Computed values

compound, space group, case, measured, method, atomic volume [A^3/atom]
SnAl₂MnO₆, "R3, rhombohedral", -, -, HSE06 hybrid DFT, 9.9
NbRb₃Se₃Te, "Cc, monoclinic", -, -, r2SCAN meta-GGA, 38.3
RhW₂Ta, "Fm3̄m, cubic", -, -, GGA-PBEsol, 15.7
In₃Li, "Pm3̄m, cubic", -, -, r2SCAN meta-GGA, 22.9
Cd₃SnSTe₃, "P3m1, trigonal", -, -, N12, 33.4
Cu₃AsS₄, "I4̄2m, tetragonal", +2.4% (100) biaxial strain, unstrained Cu3AsS4 (Pmn21): volume 18.27 Å³/atom (diffraction), PET-OMAD-S (machine-learned potential), 18.0
TaPb2, Fddd, -, -, GGA-PBEsol, 23.6
PtZrHfS₆, "P3m1, trigonal", -, -, rev-vdW-DF2, 21.0
AlCuTe₂, "Ama2, orthorhombic", -, -, HSE06 hybrid DFT, 27.7
ikunolite (Bi4S3), R-3m, -, volume 27.83 Å³/atom (diffraction), rev-vdW-DF2, 28.3
TiAl3-type InPd₃, "I4/mmm, tetragonal", [100] axis strained uniaxially by -3%, -, PET-OMat-S (machine-learned potential), 16.4
Li2Ba2BiSb, Imma, -, -, r2SCAN meta-GGA, 32.0